Compound  Symmetry  Theory  Volume [Å³ per atom]  measured
BSCl  P3m1, no. 156  optB86b-vdW  17  -
Fe7Ba6O16Cl  I-42d, no. 122  r²SCAN+U+rVV10  19  -
C15 ZrCo2  Fd-3m  r2SCAN meta-GGA  14  volume = 13.89 Å³/atom (diffraction)
Mg2K2AsP  Pmma, no. 51  HSE06 hybrid DFT  26  -
Au2Mo3Si4  I4/mmm, no. 139  r2SCAN meta-GGA  15  -
Sc2O3  R-3m, no. 166  r2SCAN meta-GGA  13  Sc2O3 (Ia-3): volume = 11.96 Å³/atom (diffraction)
HgSrTe2  Pnnm, no. 58  r2SCAN meta-GGA  39  -
ZrNTe  R-3m, no. 166  r2SCAN meta-GGA  21  -
Sn2O3  R-3, no. 148  rev-vdW-DF2  17  -
Cu2Al3  P-3m1  r2SCAN meta-GGA  15  -
PtFe3  P4/mmm, no. 123  r2SCAN meta-GGA  13  PtFe3 (Pm-3m): volume = 14.49 Å³/atom (diffraction)
SrZr4N6  P2/m  r2SCAN meta-GGA  15  -